Simulation summary

NiTi2(111) surface (Fm-3m), 6.8 Å film
functional: PBE
surface energy: 1.5 J m-2

TiSiGe(100) surface (Fdd2), 4.9 Å film
functional: PBEsol
work function: 4.7 eV

NaLiSr6Ir2O12 (R32)
functional: SCAN
net magnetization: 0.0 μB per atom

SnS2(001) surface (Fd-3m), 10.4 Å film
functional: PBE+D3
calculated E_g^dir: 0.926 eV
observed: bulk SnS2 (P-3m1): smallest direct gap = 2.88 eV (optical measurement)

Fe2CoMn(110) surface (P4/mmm), 3.9 Å film
functional: PBE
work function: 4.7 eV

Ag4SO (P-43m)
functional: PBE
ν_H: 0.488
speed of sound (longitudinal, polycrystalline): 3.107 km s⁻¹
shear sound speed (polycrystalline): 0.477 km s⁻¹
elastic-constant Debye temperature T_D: 57.82 K

zincblende CdTe (F-43m), cadmium-site indium, 1 in 16
functional: HSE06
highest spin magnetic moment among all atomic sites: 0.099 Bohr magnetons

ordered Ge0.3Si0.7 (Cm), germanium-site antimony (site 1 of 3), 1 in 9
functional: GFN1-xTB (tight binding)
calculated largest energy gap near the Fermi level: 0.407 eV
calculated energy gap between occupied and unoccupied states: 0.000 eV
observed: Ge0.3Si0.7 (alloy, amorphous): optical gap = 1.5 eV (film, hydrogenated (a-SiGe:H), Tauc plot)

LaOI (P4/nmm)
functional: vdW-DF-cx
electron effective mass: 0.88 m₀

InAl2P3 (P3m1), (11-20) surface, 6.0 Å film
functional: PBE
ionization potential (IP): 5.5 eV

ordered Al0.75Ga0.25P (P-43m), neutral aluminum vacancy, 32-atom cell, from the pure elements
functional: PBE+D4
remark: doubtful: it includes the strain energy of another functional's geometry
defect formation enthalpy ΔH_f: 5.3 eV

RuCo5(100) surface (C2/m), 12.2 Å film
functional: PBEsol
remark: doubtful
mean density of states in a window of roughly ±0.2 eV centred on E_F: 1.303 states/eV per atom

Hg2PBr(11-20) surface (R3m), 8.7 Å film
functional: PBE+D3
ionization potential (IP): 5.4 eV

RbLaO2(11-20) surface (R-3m), 5.6 Å film
functional: PBE
CBM depth below vacuum: 1.4 eV

zincblende BN(110) surface, 11.5 Å film
functional: r²SCAN+rVV10
remark: doubtful: it includes the strain energy of another functional's geometry
surface energy: 3.3 J m-2

BaPtSi3 (I4mm)
functional: r²SCAN
mean density of states in a window of roughly ±0.2 eV centred on E_F: 0.317 states/eV per atom

Pb2HfTiO6 (I4/m)
functional: PBE
formation energy from the elements: -2.5 eV per atom

ordered Ga0.5Al0.5Sb (P3m1), neutral antimony-on-gallium antisite (site 2 of 3), 36-atom cell
functional: PBEsol
remark: doubtful
net μ_spin per cell: 0.215 Bohr magnetons
highest spin magnetic moment among all atomic sites: 0.017 Bohr magnetons

GeSiCSn(11-20) surface (R3m), 7.5 Å film
functional: PBEsol
surface energy: 1.2 J m-2

ordered Al0.25Ga0.75P (P-43m), aluminum-site iron, 1 in 4
functional: PBEsol
a-axis length: 5.429 Å
average bond length at the dopant site (4 nearest neighbors): 2.260 Å
relative change in volume per atom: -0.892 %

ε-InSe, two-dimensional (2D) nanosheet, 1 layer
functional: rSCAN
ionization potential (IP): 6.3 eV

HfZr5C2N4 (Pm)
functional: optB88-vdW
mean density of states in a window of roughly ±0.4 eV centred on E_F: 0.284 states/eV per atom

ordered PtGe0.5Si0.5(100) surface (Pmn21), 5.4 Å film
functional: PBE
remark: doubtful: it includes the strain energy of another functional's geometry
surface energy: 1.4 J m-2

In3Al2GaSe6, two-dimensional (2D) nanosheet
functional: PBEsol
average nearest-neighbor distance ⟨d_NN⟩: 2.541 Å
height difference Δz between the highest and lowest atoms: 5.118 Å
a-axis length: 6.678 Å
average distance between Ga and its 4 nearest neighbours: 2.551 Å
average distance between Al and its 4 nearest neighbours: 2.518 Å

NbVS2Se2, two-dimensional (2D) nanosheet
functional: PBE
mean density of states in a window of roughly ±0.4 eV centred on E_F: 0.570 states/eV per atom
degree of spin polarisation around E_F: 25.64 %
highest spin magnetic moment among all atomic sites: 1.112 Bohr magnetons

diamond cubic Si(001) surface (Fd-3m), 21.7 Å film, hydrogen-capped
functional: rSCAN
calculated E_g^dir: 0.993 eV
observed: bulk Si (diamond, Fd-3m): smallest direct gap = 3.4 eV (approximate)

NiAs-type CrSb(10-10) surface, 3.4 Å film
functional: WC
calculated bandgap: 0.0 eV
observed: bulk CrSb (P63/mmc): band gap = 0 eV (a metal, no gap)

HfGe2TiO8 (C222)
functional: r²SCAN
remark: doubtful: it includes the strain energy of another functional's geometry
formation energy from the elements: -2.7 eV per atom

Cs2MnTe2 (C2/c), Fe substituting for Mn, 1 in 6
functional: r²SCAN+rVV10
net μ_spin per cell: 1 Bohr magnetons
highest spin magnetic moment among all atomic sites: 4.349 Bohr magnetons

LaNiSi2 (Cmcm), (001) surface, 6.1 Å film
functional: PBEsol
mean density of states in a window of roughly ±0.2 eV centred on E_F: 0.739 states/eV per atom

Ti2NbCo4Al5 (Pm)
functional: SevenNet-0 (machine-learned potential)
formation energy from the elements: -0.4 eV per atom

ordered TaAs0.5P0.5(010) surface (Imm2), 6.8 Å film
functional: PBEsol
mean density of states in a window of roughly ±0.2 eV centred on E_F: 0.506 states/eV per atom